Calculated properties

crystal  symmetry  system  functional  remark  result  expt.
T′-type La3Ni2O6  -  at 4 gigapascals  BEEF-vdW  -  density of states within about 0.4 eV of the Fermi level 0.429 states/eV per atom  -
SrSi2-type BaSi2  -  -1.5% equibiaxial strain in (001)  SevenNet-0 (machine-learned potential)  without LO-TO splitting  top optical phonon 265 cm⁻¹  BaSi2 (orthorhombic, Pnma): highest zone-centre phonon = 486 cm⁻¹ (film, Raman microscopy)
Ba2Zn2Se3S  P1  -  DFT-r2SCAN  -  energy relative to the Pm order 1.618 meV/atom  -
FeCo3Pt  P21/m  -  DFT-r2SCAN  -  density of states within about 0.2 eV of the Fermi level 0.723 states/eV per atom; spin polarisation near the Fermi level -59.49 %; largest spin moment on one atom 3.109 μB  -
UPd2Ga2  I4/mmm, #139  -  DFT-r2SCAN  -  energy of formation -0.58 eV per atom  -
Ti3Ni3GeSi2  Imm2, #44  -  DFT-r2SCAN  doubtful  mean electron mass 0.91 electron masses  -
AgSn2Se3  C2/c, #15  -  MACE-MPA-0 (machine-learned potential)  -  energy of formation -0.34 eV per atom  -
Ag3Mn3VTe8  R-3m, #166  -  PBEsol+SOC  -  net moment 0.88 μB per atom  -
SrScNi2Ga2  P-3m1, #164  -  optB88-vdW  -  density of states within about 0.2 eV of the Fermi level 0.815 states/eV per atom  -
TiSi4C5  R3m  +2% uniaxial strain along [1-100]  DFT-r2SCAN  -  hole mass (harmonic mean over directions) 0.805 m_e; energy relative to the unstrained cell 5.434 meV/atom; uniaxial stress, positive in tension 8.057 GPa  -
L12 Ni3Sn  -  +1% equibiaxial strain in (001)  DFT-PBEsol  doubtful: the average over energy may be far from the value at the Fermi level itself, and can even change the other way  density of states within about 0.2 eV of the Fermi level 0.700 states/eV per atom  -
Tl3ErV2O8  P-3m1, #164  -  PBEsol0  -  largest spin moment on one atom 2.968 μB  -
Sr2PbS3  Immm  -  GLLB-SC  -  mean electron mass 0.31 electron masses  -
Sc2AuAl  P4/mmm  -  DFT-r2SCAN  doubtful  shear modulus (Hill average) 30.24 GPa; Poisson's ratio (Hill average) 0.353; longitudinal speed of sound in a polycrystal 4.473 km/s; transverse speed of sound in a polycrystal 2.130 km/s; elastic Debye temperature 264.8 K  -
InTe  Fm-3m  +2.4% uniaxial strain along [111]  rSCAN  -  volume 30.4 Å³ per atom  unstrained InTe (Fm-3m): volume = 29.22 Å³/atom (diffraction)
LaRu4Sb12  Im-3  +1.5% uniaxial strain along [001]  r2SCAN+rVV10  -  density of states within about 0.4 eV of the Fermi level 0.515 states/eV per atom  -
Rh6AgCu  C2/m, #12  -  SevenNet-0 (machine-learned potential)  -  bulk modulus 208 GPa  -
LiMgCu12Al2  Imm2  +1.6% biaxial strain in the (010) plane  optB86b-vdW  -  density of states within about 0.4 eV of the Fermi level 0.276 states/eV per atom  -
C2Cl3N  P21/c  at 1.5 GPa  r2SCAN+D3(BJ)+SOC  -  volume 18.5 Å³ per atom  -
SrSbO3  C2/m  -  MACE-MPA-0 (machine-learned potential)  -  shear modulus (Hill average) 32.15 GPa; Young's modulus (Hill average) 88.14 GPa; Poisson's ratio (Hill average) 0.371; longitudinal speed of sound in a polycrystal 5.213 km/s; transverse speed of sound in a polycrystal 2.363 km/s; elastic Debye temperature 322.7 K  -
HgMg4SeTe4  Cm, #8  at 4.5 gigapascals  DFT-HSE06  -  lattice constant a 22.77 Å; lattice constant b 4.394 Å; lattice constant c 6.118 Å; density 4.998 g/cm³; mean distance to the nearest neighbour 2.629 Å; mean distance from the Mg site to its 4 nearest neighbours 2.659 Å  -
TiNbRu2Co2  Imm2, #44  -  DFT-HSE06  -  density of states within about 0.2 eV of the Fermi level 0.847 states/eV per atom  -
W2B3  Imm2, #44  +1% equibiaxial strain in (100)  DFT-r2SCAN  -  density of states within about 0.2 eV of the Fermi level 0.257 states/eV per atom; energy relative to the unstrained cell 4.086 meV/atom; mean in-plane stress, positive in tension 6.751 GPa  -
MnNi3Pd  I4mm, #107  -  DFT-PBEsol  -  density of states within about 0.2 eV of the Fermi level 1.412 states/eV per atom; spin polarisation near the Fermi level -6.60 %; largest spin moment on one atom 2.935 μB  -
Ge13C  Imm2  -  PET-OMAD-S (machine-learned potential)  -  shear modulus (Hill average) 41.52 GPa; Young's modulus (Hill average) 104.2 GPa; Poisson's ratio (Hill average) 0.255; Vickers hardness (empirical estimate) 6.270 GPa; longitudinal speed of sound in a polycrystal 4.827 km/s; transverse speed of sound in a polycrystal 2.767 km/s  -
GeI3F  Pnma, #62  at 4.5 gigapascals  r2SCAN+rVV10  -  hole mass (harmonic mean over directions) 0.703 m_e  -
RbSbV2O6  I-42m, #121  -  DFT-PBEsol  -  density of states within about 0.2 eV of the Fermi level 0.421 states/eV per atom; spin polarisation near the Fermi level -1.40 %; largest spin moment on one atom 0.247 μB  -
β-Nb2C  -  at 9 gigapascals  OFR2  -  calculated band gap 0.00 eV  NbC0.5 (alloy, orthorhombic) at ambient pressure: band gap = 0 eV (a metal, no gap)
Cu8Sn3  C2/m, #12  -  DFT-PBEsol  -  elastic Debye temperature 233.5 K  -
Ba2ScBiSn2O9  Cmmm, #65  -  DFT-r2SCAN  -  volume 13.9 Å³ per atom  -
ordered HgSe0.6Te0.4  Imm2, #44  at 2 gigapascals  DFT-r2SCAN  -  volume 30.6 Å³ per atom  -
MgCdZn2O4  R3m  +2% biaxial strain in the (11-20) plane  MACE-MPA-0 (machine-learned potential)  -  volume 13.7 Å³ per atom  -